Calculated properties

## Co$_{3}$Ni$_{2}$Si$_{10}$ (cobalt nickel silicide) [#71], sheared by +1.2% between the [001] and [100] axes
PET-OMat-S (machine-learned potential) results
strain energy per atom: 0.220 meV/atom
σ$_{shear}$: 0.447 GPa

## Co$_{2}$ZrSi$_{2}$ (cobalt zirconium silicide) [#139]
DFT-r2SCAN results
mean density of states in a window of roughly ±0.2 eV centred on E$_{F}$: 0.440 states/eV per atom

## 4H-germanium, (0001)-plane biaxial strain: +2.4%, cell clamped out of plane
DFT-HSE06 results
calculated E$_{gap}$: 0.0 eV

## Sn2ScTaO6 [Fm-3m]
SevenNet-l3i5 (machine-learned potential) results
lowest zone-center optical phonon frequency (negative if imaginary): -174.6 cm^-1

## geikielite (magnesium titanate) [#148]
DFT-PBE results
remark: doubtful: it includes the strain energy of another functional's geometry
enthalpy of formation: -2.9 eV per atom
measured: formation enthalpy = -1570 kJ/mol (298 K, Kubaschewski's thermochemical tables)

## In2AlN3 [Cmc21], +2% biaxial strain in the (001) plane
DFT-PBE results
calculated E$_{gap}$: 0.5 eV

## LuGe$_{2}$ (lutetium germanide) [#65], -1% equibiaxial strain in (100)
SevenNet-l3i5 (machine-learned potential) results
remark: doubtful: it relaxed to a cell whose proportions differ from the given one's by over 8%
strain energy per atom: 1.305 meV/atom
mean in-plane stress σ$_{∥}$ (positive = tensile): -1.040 GPa

## HfNb2TiO8 [Cmm2]
DFT (LDA) results
magnetic moment per atom: 0.0 μ_B/atom

## RbIn3Se2 [P6/mmm]
DFT-PBEsol results
remark: doubtful
V/N: 28 Å³ per atom

## TiVWGe$_{6}$ (titanium vanadium tungsten germanide) [#3], -1.2% strain applied along the [010] axis
DFT-PBE results
longest center-to-vertex distance in the Ti coordination polyhedron: 2.866 angstrom
mean transverse normal strain: 0.248 %

## CuFeV$_{2}$O$_{6}$ (copper iron vanadium oxide) [#146]
DFT-r2SCAN results
highest spin magnetic moment among all atomic sites: 4.050 Bohr magnetons

## Ag3Zn [R-3m]
DFT-PBEsol results
remark: without LO-TO splitting
ω$_{max}$(Γ): 210 cm^-1